Computed values

NaGaGe (P6_3/mmc, #194) by SevenNet-l3i5 (machine-learned potential) -> Hill shear modulus 12.14 GPa, polycrystalline Young's modulus (Hill) 32.21 GPa, second-order elastic constant C11 79.97 GPa, second-order elastic constant C12 36.54 GPa, second-order elastic constant C13 13.68 GPa, second-order elastic constant C33 31.64 GPa
Ba2SiSe5 (Cm, #8) by HISS -> calculated minimum direct band gap 2.311 eV, hole conductivity effective mass (directional harmonic mean) 0.792 m_0
In3PAs2 (Imm2, #44) by HSE06 -> calculated band gap 0.7 eV; vs expt.: In3PAs2 (alloy, F-43m): band gap 0.7 eV (0 K, transmission edge and photoluminescence)
CuGa3P2S2 (P-4m2) by SG4 (remark: without LO-TO splitting) -> highest Γ-point phonon frequency 384 cm^-1
SrSb2SnO6 (R3, #146), ε = +4.5% along [0001], all other strain components zero by r2SCAN (remark: doubtful) -> softest optical mode frequency at q = 0 (negative if unstable) 58.25 cm^-1, mean high-frequency relative permittivity 3.444, polarization-averaged long-wavelength refractive index 1.856, double refraction (ne − no) -0.038
Sr3SnO4 (Amm2, #38) by r²SCAN+rVV10 -> atomic volume 17 Å³/atom
ScAl2 (P6/mmm) by r2SCAN -> average DOS within approximately ±0.2 eV of the Fermi level 0.366 states/eV per atom, Fermi-surface average of vF 5.843 10⁵ m/s
V4AuSnC2 (P-6m2) by PET-OMAD-S (machine-learned potential) -> second-order elastic constant C44 78.83 GPa, Poisson's ratio νH in the Hill approximation 0.304, longitudinal acoustic velocity (polycrystalline average) 5.598 km s⁻¹, transverse elastic wave velocity in the polycrystal 2.968 km s⁻¹, Debye temperature derived from elastic moduli 425.0 K
PtFe2Pd (P4/mmm, #123) by PBEsol (remark: doubtful: the cell and its end members may not have kept one structure) -> mixing energy relative to PtPd3 and PtFe3 in the Pm-3m structure -91.69 meV/atom
InAl5As3P3 (P3m1, #156) by HSE06 -> cell length a 3.990 Å, lattice parameter c 19.60 Å, density 3.487 g/cm³, ⟨dNN⟩ 2.413 Å, shortest P–X distance (X in the first shell) 2.372 Å, longest P–X distance (X = first-shell neighbor) 2.419 Å
Ca6CuAu2Bi3 (Immm, #71) by PET-OMat-S (machine-learned potential) -> atomic volume 28 Å³/atom
PbO2 (C2/m), at 12 GPa by r²SCAN+SOC -> average DOS within approximately ±0.2 eV of the Fermi level 0.163 states/eV per atom
B11 TiAg (P4/nmm) by r2SCAN (remark: doubtful) -> Fermi-surface average of vF 4.241 10⁵ m/s
ordered Si0.5Ge0.5 (P-6m2, #187) by Tersoff (force field) -> atomic volume 21 Å³/atom
CaSc2Ir3 (P4/mmm, #123) by PBEsol -> softest optical mode frequency at q = 0 (negative if unstable) 77.49 cm^-1
Ba2ZrSnO6 (P4/mmm, #123) by MACE-MPA-0 (machine-learned potential) -> bulk modulus B0 141 GPa